Within DFT (r2SCAN), BiRhCa [#62] is found to have a calculated band gap of 0.00 eV.
Within r²SCAN+rVV10, ordered InTe₀.₅Se₀.₅ [#164] is found to have a formation energy of -0.53 eV per atom.
Within DFT (r2SCAN), VIr₇Mg₈F₄₈ [#148] is found to have a density of 5.22 g/cm³, an energy above competing phases of 0 meV/atom and a cohesive energy of 4.33 eV/atom.
Within r²SCAN+U, the (110) surface of orthorhombic CaZrO3 [Pnma] is found to have a surface energy of 1.35 J/m².
Within r²SCAN+rVV10, the PtLa₂CaO₆ (102̄) surface [#14] is found to have a surface energy of 1.78 J/m².
Within r²SCAN+U, ScFe₈Mn₇La₈Ca₈O₄₈ [#1] is found to have a bulk modulus of 181 GPa.
The (010) surface of HfBi [Cmcm] was studied in DFT (r2SCAN), where its surface energy equals 0.62 J/m².
Within HSE06, of the electrons alone, at long wavelengths, perovskite YLaO₃ is found to have a refractive index of 2.000 and a birefringence of 0.057.
Within DFT (r2SCAN), CsCl-type TcTi is found to have an elongation of the equilibrium shape of 1, a flatness of the equilibrium shape of 1, a mean surface energy of the equilibrium shape of 2.741 J/m², a formation energy of a 5 nm particle of -0.220 eV per atom and a sphericity of the equilibrium shape of 0.98.
La16FeO16Se3S8 [Cm] was studied in r²SCANh, where its formation energy equals -3.13 eV per atom.
Within DFT (PBEsol), Sc₅Te₂ [#63] is found to have a shear modulus of 29 GPa and a Young's modulus of 76 GPa.
Within r²SCAN+rVV10, Zn₂NiTi₃ [#123] is found to have a bulk modulus of 134 GPa.
Within r²SCAN+rVV10, Sc3MgIn [I4mm] is found to have a largest atomic moment of 0.42 μB, a magnetisation of 0.10 T and a size of the spin polarisation at Fermi level of 8 %.
Within the study of a molecule's splitting in DFT (r²SCAN, on a path from the gas that only a learned potential relaxed), the AlPdSm (101) surface [#62] (remark: on (101)) is found to have a barrier to splitting gaseous H2S in r2SCAN of 0.00 eV.
A neutral Sb vacancy in Bi2Sb2Te3Se3 [R3m] (Sb-rich) was studied in r²SCAN+rVV10, where its formation energy equals 1.37 eV.
Ag13Ga5 [Pm] was studied in DFT (r2SCAN), where its shear modulus equals 33 GPa and its Young's modulus equals 88 GPa.
Within r²SCAN+U, the CoCaOS (213̄0) surface [#186] is found to have a surface energy of 0.91 J/m².
the Pt₁₇SiO₃₆ (0001) surface [#164] was studied in r²SCAN+rVV10, where its surface energy equals 0.26 J/m².
Within DFT (r2SCAN), Ru₃₂Mg₃₁CaP₃₂ [#8] is found to have a net magnetic moment of 0.00 μB per atom.
Within DFT (r2SCAN), the hcp Sc (202̄1) surface is found to have a work function of 3.42 eV. As measured, Sc (P63/mmc) has a work function of 3.5 eV.
Within DFT (r2SCAN), Y3Ga3Al [C2/m] is found to have a density of 5.34 g/cm³, an energy above competing phases of 7 meV/atom, a cohesive energy of 4.22 eV/atom and a states at Fermi level of 0.40 per eV per atom.
Within r²SCAN+rVV10, against HSE06's band edges, a Cu-for-Zn substitution in Zn₃TeSe₂ [#9] is found to have a defect's acceptor level, above the valence-band top of 0.84 eV, a defect's deepest level, from the nearer band edge of 0.84 eV, a peak of the defect's emission of 1.27 eV and a defect's classical barrier to capture of 2.44 eV.
Within DFT (r2SCAN), CaNdIn [P63/mmc] (remark: 4f levels left out) is found to have a calculated band gap of 0.00 eV.
TiMnBa₂O₅ [#46] was studied in r²SCAN+U, where its calculated band gap equals 1.73 eV.